DFT results

[r²SCAN] rhombohedral Sc₂Fe₃Co in No. 166: V/N = 14.5 A^3/atom
[r²SCAN] orthorhombic TaIrAs in No. 62: V/N = 15.6 A^3/atom
[r2SCAN+rVV10] rhombohedral bismuth telluride, spin-unpolarized: V/N = 35.1 A^3/atom; vs lab value: Bi2Te3 (R-3m): volume 33.95 Å³/atom (diffraction)
[r²SCAN] cubic OsAsTe in No. 216: V/N = 21.8 A^3/atom
[r²SCAN] orthorhombic iridium monoboride (IrB) in No. 63, spin-unpolarized: V/N = 11.5 A^3/atom
[GGA-PBE] K2PtCl6-type rubidium hexachlorotitanate: V/N = 29.9 A^3/atom; vs lab value: volume 27.13 Å³/atom (diffraction)
[r²SCAN] tetragonal CrFeCoGe in No. 119: V/N = 11.8 A^3/atom
[r²SCAN] tetragonal Cs₂PdI₅ in No. 123: V/N = 46.7 A^3/atom
[r²SCAN] orthorhombic mercury tetrafluoride (HgF₄) in No. 64: V/N = 15.3 A^3/atom
[r2SCAN+rVV10] triclinic Ga(SO₄)F in No. 1: V/N = 12.1 A^3/atom
[r²SCAN] cubic CaCdSn in No. 216: V/N = 28.0 A^3/atom
[GGA-PBE] tetragonal ScSF in No. 129, spin-unpolarized: V/N = 13.9 A^3/atom
[r2SCAN+rVV10] TlPbCuO2 in P-1: V/N = 19.7 A^3/atom
[r2SCAN+U] tetragonal Li₅Ni₁₃O₁₈ in No. 141: V/N = 8.7 A^3/atom
[r2SCAN+rVV10] NaMnCd3P3 in Pm: V/N = 21.4 A^3/atom
[r²SCAN] rhombohedral LiRh₆B in No. 148: V/N = 12.9 A^3/atom
[r2SCAN+rVV10] tetragonal NaMgBi in No. 129: V/N = 28.4 A^3/atom
[HSE] tetragonal PbSn₅O₆ in No. 99: V/N = 18.8 A^3/atom
[r²SCAN] rhombohedral Ti₅InC₄ in No. 166: V/N = 12.1 A^3/atom
[r2SCANh] monoclinic Hf₇Sn₃O₂₀ in No. 13: V/N = 12.1 A^3/atom
[r²SCAN] tetragonal BaCo₄Ge₄ in No. 87, spin-unpolarized: V/N = 16.1 A^3/atom
[GGA-PBE] monoclinic LuTiTaO₆ in No. 4: V/N = 11.9 A^3/atom
[r2SCAN+U] triclinic Cs₃NiO₂(O₂)₂ in No. 2: V/N = 22.8 A^3/atom
[GGA-PBE] cubic MnPdAs in No. 216: V/N = 17.9 A^3/atom
[r2SCAN+D4] monoclinic C₂H₃O₂Br in No. 4: V/N = 13.9 A^3/atom
[r2SCAN+rVV10] monoclinic ordered TlI₀.₂₅Cl₀.₇₅ in No. 6: V/N = 32.0 A^3/atom
[r2SCAN+rVV10] hexagonal barium titanium sulfide (BaTiS₃) in No. 186: V/N = 22.9 A^3/atom; vs lab value: BaTiS3 (P63/mmc): volume 22.92 Å³/atom (diffraction)
[r2SCAN+U] tetragonal Cr₂SbO₆ in No. 136: V/N = 10.3 A^3/atom
[r2SCAN+U] trigonal V₅F₁₈ in No. 162: V/N = 16.1 A^3/atom
[PBE0] Mg3B4O9 in C2/c: V/N = 9.8 A^3/atom
[r²SCAN] orthorhombic NaAg₄GaO₄ in No. 20: V/N = 15.2 A^3/atom
[r²SCAN] hexagonal MgVN₂ in No. 194: V/N = 9.1 A^3/atom